DFT results

## monoclinic GaIn$_{2}$Cd$_{3}$P$_{3}$Se$_{3}$ (No. 8)
rMS-RPBEl results
atomic volume: 26.7 Å^3/atom

## triclinic InScRb$_{2}$I$_{4}$Br$_{2}$ (No. 2)
HSE06 results
remark: doubtful: it includes the strain energy of another functional's geometry
mixing enthalpy with respect to R$\bar{3}$ Rb$_{2}$ScInI$_{6}$ and R$\bar{3}$ Rb$_{2}$ScInBr$_{6}$: -7.136 meV atom⁻¹

## tetragonal Cr$_{2}$AgScO$_{8}$ (No. 119), at p = 2.5 GPa
HSE06 results
a: 6.973 angstrom
lattice constant c: 6.022 angstrom
ρ: 4.365 g cm⁻³
mean NN distance: 1.733 angstrom
minimum distance from Ag to its nearest neighbors: 2.296 angstrom
longest Ag bond length in the first coordination shell: 2.519 angstrom

## delafossite AlCuO$_{2}$ (No. 166), uniaxially strained by +1.6% along [11$\bar{2}$0]
PBEsol results
remark: without LO-TO splitting
highest phonon wavenumber at q = 0 (without LO–TO splitting): 749 cm-1
observed: unstrained AlCuO2 (delafossite, R-3m): highest zone-centre phonon = 767 cm⁻¹ (powder, Raman spectroscopy)